Simulation summary

Within PET-MAD-S 1.6 (machine-learned potential), IrSb₂ (space group Fm3̄m) is found to have a longitudinal acoustic velocity (polycrystalline average) of 3.706 km/s, a transverse elastic wave velocity in the polycrystal of 1.470 km/s and a Debye temperature derived from elastic moduli of 175.8 K.
NbCo6Al5 (space group Cmmm) was studied in WC, where its magnetic moment per atom equals 0.2 μB/atom.
silica (SiO₂) (space group P2₁2₁2₁) ((001) in-plane biaxial strain of -0.5%) was studied in DFT-r2SCAN, where its hole effective mass (harmonic mean over directions) equals 1.848 mₑ.
Within DFT-r2SCAN, anti-Ruddlesden–Popper Ca₄Bi₂O ((100) in-plane biaxial strain of +1.5%) is found to have a CBM effective mass of 0.24 mₑ.
Mn5Co6Cd (space group Cmmm) was studied in DFT-PBEsol (remark: doubtful), where its mean density of states in a window of roughly ±0.4 eV centred on E_F equals 0.887 states/eV per atom.
Within MACE-MPA-0 (machine-learned potential), CsNa₂P (space group Fm3̄m) is found to have a V/N of 27 A^3/atom.
CaCoAuSi₂ (space group I4̄m2) was studied in DFT-r2SCAN, where its ρ equals 6.901 g/cm³, its ⟨d_NN⟩ equals 2.559 Å, its a equals 4.113 Å, its length of lattice vector c equals 10.02 Å and its mean bond length between the Au site and its 4 nearest neighbours equals 2.439 Å.
Within DFT-PBEsol, NbMnRuGa (space group F4̄3m) ((001) in-plane biaxial strain of -1.5%) is found to have an orbital magnetic moment μ_L of the most magnetic species of 0.038 μB, an E(ε) − E(0) of 6.017 meV/atom and a half-trace of the in-plane stress tensor (compression negative) of -4.629 GPa.
Within SCAN0, C₂₆H₁₆O₂ (space group P2₁/c) (at 0.5 GPa) is found to have a computed minimum direct band gap of 3.301 eV.
V₅RuSi₂ (space group P4̄m2) was studied in DFT-HSE06, where its computed band gap equals 0.0 eV.
Ga₄SbAs₃ (space group Cm) (uniaxial strain ∥ [001]: +3%) was studied in MACE-MPA-0 (machine-learned potential), where its E(ε) − E(0) equals 5.403 meV/atom and its σ (uniaxial, tension positive) equals 2.284 GPa.
Within r2SCAN-L, Hg₈SeS₃Te₄ (space group C2) (remark: doubtful: it includes the strain energy of another functional's geometry) is found to have an E_form of -0.1 eV/atom.
Mg₂CdZnO₄ (space group P3m1) ((0001) in-plane biaxial strain of +1.2%) was studied in optPBE-vdW, where its computed band gap equals 0.9 eV.
Within r2SCAN+D3(BJ), C₂H₆N₄Se₂ (space group P2₁/c) ((001) in-plane biaxial strain of +0.5%) is found to have a computed band gap of 1.5 eV.
Fe₂Pd₃Ni₃ (space group Pmmm) (biaxially strained by -3% in the (001) plane, cell otherwise fixed) was studied in DFT-PBEsol, where its computed band gap equals 0.0 eV.
Within DFT-HSE06, FeCo₃Pt₄Ni₆ (space group Pm) (remark: doubtful: the cell isn't fully relaxed) is found to have a computed band gap of 0.0 eV.
Within PET-MAD-S 1.6+D3(BJ) (machine-learned potential), Hf₃S₅Se (space group Cm) ([010], [100] shear strain component = +1.5%) is found to have an E(ε) − E(0) of 0.333 meV/atom and a shear stress τ of 0.308 GPa.
CsErO2 (space group R-3m) was studied in DFT-HSE06, where its magnetic moment per atom equals 0.8 μB/atom.
Within DFT-r2SCAN, BaCaMn₄As₄ (space group Pm) ((001) in-plane biaxial strain of +2%) is found to have a mean density of states in a window of roughly ±0.2 eV centred on E_F of 0.411 states/eV per atom and a maximum local spin moment of 3.856 μB.
Within DFT-PBEsol, ZrPdNi₂Si₄ (space group Pm) is found to have a mean bond length between the Zr site and its 14 nearest neighbours of 2.947 Å.
Within DFT-PBEsol, Al₆As₅Sb (space group Pm) is found to have an E_form of -0.4 eV/atom.
Within DFT-r2SCAN, Pb₂Ge₃C (space group Cm) (lattice fixed to that of Sn₂Ge₃C) is found to have a mean density of states in a window of roughly ±0.2 eV centred on E_F of 0.090 states/eV per atom.
Within DFT-PBEsol, cesium monoantimonide (CsSb) (space group P2₁/c) is found to have a computed minimum direct band gap of 0.580 eV. When CsSb (P212121) is measured, the band gap is 0.8 eV.
Within SevenNet-0 (machine-learned potential), HfW₄Si₃C₈ (space group P3m1) ((0001) in-plane biaxial strain of -1.5%) is found to have a V/N of 12 A^3/atom.
Within DFT (LDA), gray arsenic (uniaxial strain ∥ [112̄0]: +4.5%) is found to have an E(ε) − E(0) of 14.68 meV/atom and a σ (uniaxial, tension positive) of 5.019 GPa.
Ru4AuGa5 (space group P4/mmm) was studied in DFT-HSE06, where its mean density of states in a window of roughly ±0.2 eV centred on E_F equals 0.292 states/eV per atom.
Within AM05, La2PdNiBi2 (space group P-6m2) (on the lattice of La2PdNiSb2) is found to have a mean density of states in a window of roughly ±0.2 eV centred on E_F of 0.602 states/eV per atom.
Within DFT-PBEsol, Ca₂Si₃O₈ (space group C2/m) ((001) in-plane biaxial strain of +1%) is found to have a V/N of 11 A^3/atom.
Within PET-MAD-S 1.6 (machine-learned potential), La₂GaAl₂Ge (space group P6̄m2) is found to have an elastic modulus C44 of 43.33 GPa, a Voigt-Reuss-Hill Poisson ratio ν_VRH of 0.251, a longitudinal acoustic velocity (polycrystalline average) of 4.588 km/s, a transverse elastic wave velocity in the polycrystal of 2.646 km/s and a Debye temperature derived from elastic moduli of 303.1 K.
WCr₂PtC (space group P4/mmm) ((001) in-plane biaxial strain of +0.5%) was studied in DFT-r2SCAN, where its out-of-plane strain normal to (001) equals -0.136 %.
CePtSi (space group P6₃/mmc) (lattice fixed to that of CeNiSi) was studied in SevenNet-0 (machine-learned potential), where its elastic modulus C44 equals 37.41 GPa, its Voigt-Reuss-Hill Poisson ratio ν_VRH equals 0.429, its longitudinal acoustic velocity (polycrystalline average) equals 4.378 km/s, its transverse elastic wave velocity in the polycrystal equals 1.540 km/s and its Debye temperature derived from elastic moduli equals 196.1 K.
Within HSE06+D3, C₄H₄N₈ (space group P2₁/c) (at 0.5 GPa) is found to have an a of 7.375 Å, a b-axis lattice constant of 5.253 Å, a length of lattice vector c of 9.253 Å, a ρ of 1.679 g/cm³, a ⟨d_NN⟩ of 1.182 Å and a shortest bond length from H to its first coordination sphere of 1.073 Å. In the lab, C4H4N8 (P21/c) shows a = 7.488, b = 5.266 Å (single crystal, 93 K, single-crystal X-ray diffraction, on the paper's own axes).